Calculated properties

According to r²SCAN, Ba2CaOsO6 (space group Fm-3m) has an enthalpy of formation of -2.5 eV/atom.

At the r²SCAN level, Y₂CTe (space group P6₃/mmc, #194) shows an elastic shear modulus of 61.5 GPa and a tensile modulus of 151 GPa.

According to r2SCAN+DMFT at 600 K with a fixed double counting, paramagnetic, gamma′-Ni₃Al (space group Pm-3m, #221) has a paramagnetic DMFT band gap of 0.0 eV. Experimentally, it has a band gap of 0 eV (Cu3Au type, a metal, no gap).

At the r²SCAN level, SrMnO₂ (space group P2/c, #13) shows a net spin moment of 0.0 Bohr magnetons per atom.

According to QSGW with the vertex, KYBeF₆ (space group P2₁/m, #11) has a QP energy gap at the vertex-corrected QSGW level of 14.08 eV and a vertex-corrected QSGW direct band gap of 14.12 eV.

At the r²SCAN level, LiMgPO₄ (space group Cmcm, #63) shows a cell volume per atom of 10 A^3/atom. In the lab, LiMgPO4 (Pnma) shows a volume of 10.05 Å³/atom (diffraction).

At the r²SCAN level, Tm5Ir19P12 (space group P-62m) shows an elastic shear modulus of 67 GPa and a tensile modulus of 183 GPa.

According to r2SCAN+U, CoOF (space group Pmn2₁, #31) has a compression modulus of 165 GPa.